We ran TPSS on TlMnF3 [Pm-3m] (+2.25% uniaxial strain along [001], other dimensions held) (remark: doubtful) and found that its effective mass of electrons is 0.48 m_e.
We ran PBE on rhombohedral Al4C3 [R-3m] (+1.2% biaxial strain in the (11-20) plane) (remark: doubtful) and found that its effective mass of electrons is 0.35 m_e.
When zinc-blende boron phosphide is calculated with GLLB-SC, the calculated smallest valence-to-conduction band gap at the same k-point is 4.096 eV. As measured, BP (F-43m) has a smallest direct gap of 4.25 eV (film, photo- and electroreflectance).
When a 2D sheet of manganese bromide (in the FeBr2 lattice) is calculated with LDA, the valence band maximum below the vacuum level is 5.3 eV.
When titanium dioxide [Pnma, no. 62] (biaxial ε∥ = -1.5%, (001) plane) is calculated with MACE-MPA-0 (machine-learned potential) (remark: doubtful), the volume is 17 Å³/atom. When unstrained TiO2 (P42/mnm) is measured, the volume is 10.38 Å³/atom (diffraction).
We ran PBEsol on ordered Sn0.25Ge0.75O2 [Immm, no. 71] (under uniaxial strain of -2.4% in the [010] direction) and found that its reciprocal of the direction-averaged inverse hole effective mass is 1.301 m_e, its strain energy per atom is 7.468 meV/atom and its uniaxial stress σ (positive in tension) is -9.576 GPa.
We ran LDA on ordered In0.5GaAl0.5O3 [R3, no. 146] and found that its formation energy is -2.4 eV atom⁻¹.
When NaYSi2O6 [P4/mmm] is calculated with SevenNet-l3i5 (machine-learned potential), the VRH shear modulus G is 121.7 GPa, the aggregate Young's modulus Y (VRH) is 307.2 GPa, the elastic stiffness constant C11 is 325.2 GPa, the elastic stiffness constant C12 is 146.6 GPa, the elastic stiffness constant C13 is 172.2 GPa and the elastic stiffness constant C33 is 305.1 GPa.
When ordered Ga0.5In0.5N [R-3m, no. 166] is calculated with SevenNet-l3i5 (machine-learned potential), the volume is 11 Å³/atom.
We ran r²SCAN on Zr2WSiO8 [R3m] (+2.25% uniaxial strain along [0001]) and found that its calculated bandgap energy is 0.0 eV.
When ZrTi2NbSi8 [Pm, no. 6] is calculated with r²SCAN, the formation energy is -0.5 eV atom⁻¹.
We ran MACE-MPA-0+D3(BJ) (machine-learned potential) on PbBi2TiO6 [R3, no. 146] and found that its bulk elastic modulus is 78 GPa.